WCo [P4/mmm] by PBEsol -> resistivity ρ at 300 K 7.4 μΩ cm
FeBiO4 [Cmmm] by r2SCAN+rVV10 -> near-Fermi-level density of states (DOS, window half-width ≈ 0.4 eV) 0.128 states/eV per atom, spin polarisation in the vicinity of the Fermi level 66.38 %, maximum spin magnetic moment on a single atom 4.043 μB
Hf2ZrGa3Al6 [Fmmm] by HSE06 -> volume per atom 17.3 Å³/atom
Lu2S3 [Pnma] by r2SCAN+D3(BJ) -> volume per atom 20.0 Å³/atom
chalcopyrite MgSiN2, [110] axis strained uniaxially by +3% by PBEsol0 -> calculated minimum direct energy gap 5.558 eV [observed: MgSiN2 (Pna21): smallest direct gap 6.35 eV (film, optical transmittance)]
Nb2MoZn [P4/mmm], -2.25% uniaxial strain along [110], other dimensions held by PBEsol -> lowest ω_opt(Γ) (< 0 if imaginary) 139.2 cm⁻¹
PtCu3 [Pm-3m], [110] axis strained uniaxially by +3% by PET-OMAD-S (machine-learned potential) -> volume per atom 12.4 Å³/atom
MgCdZnSe3 [R3m] by PBEsol -> electron effective mass 0.11 m₀
Ga2SeS [P2/m] by LDA -> calculated E_gap 1.15 eV
AgZnVO4 [I-4], biaxially strained by +0.8% in the (100) plane by HSE06 -> volume per atom 15.8 Å³/atom
TaIrGe [F-43m], +2% biaxial strain in the (110) plane by r2SCAN -> crystal density 13.53 g/cc, avg. NN distance r_NN 2.592 Å, shortest Ge–neighbor distance in the first coordination shell 2.594 Å, distance from germanium to the furthest atom in its first coordination sphere 2.627 Å, (110) out-of-plane strain -1.806 %
Cu2HgPbS4 [I-42m], biaxially strained by +1% in the (001) plane by HSE06 -> volume per atom 22.4 Å³/atom